1. CsCdAuS$_{2}$(0 1 0) slab (space group Cmme, #67): DFT-r2SCAN (remark: may be polar) surface energy 0.76 J/m2
2. SrSn$_{2}$O$_{3}$ (space group Pcca, #54), fluorine substitutional on oxygen (FO): the study of a defect in HSE06 (with r2SCAN+rVV10's lattice and size correction) defect's acceptor level by HSE06, above the valence-band top 2.37 eV, defect's deepest level by HSE06, from the nearer band edge 1.14 eV, F's donor level below the conduction-band bottom, by HSE06 1.14 eV
3. Zr$_{3}$GaC(1 3 0) slab (space group Cmcm, #63), slab: large: BEEF-vdW, on RPBE's structures adsorption energy of H by BEEF-vdW -1.06 eV
4. LiCaSb (space group F-43m, #216): r2SCAN+rVV10 volume 24.4 Å³/atom
5. WSe$_{2}$ (space group P6$_{3}$/mmc, #194), manganese at an interstitial site ($\mathrm{Mn_{i}}$): r2SCAN+rVV10, against HSE06's band edges (remark: relaxed again to a volume 9% larger than its try's) defect's donor level, below the conduction-band bottom 0.42 eV, defect's acceptor level, above the valence-band top 1.40 eV, defect's deepest level, from the nearer band edge 0.42 eV
6. Ca$_{8}$La$_{8}$Mn$_{7}$Fe$_{8}$GeO$_{48}$ (space group P1, #1): r2SCAN+U computed band gap 1.80 eV
7. Pt3Ag2 (space group R-3m), (0001) surface: RPBE adsorption energy of H by RPBE -0.38 eV
8. LiLuW$_{2}$O$_{8}$ (space group P2/c, #13): DFT-r2SCAN formation energy -2.74 eV/atom
9. NbSe5 (space group P-1): r2SCAN+rVV10 computed band gap 0.09 eV
10. seligmannite PbCuAsS$_{3}$: r2SCAN+rVV10 volume 22.5 Å³/atom; vs experiment: volume = 22.44 Å³/atom (diffraction)
11. GaTa$_{3}$O$_{9}$ (space group C2/c, #15): DFT-HSE06 volume 16.6 Å³/atom
12. BaCu4S4 (space group P-3m1): DFT-r2SCAN net magnetic moment 0.00 μB/atom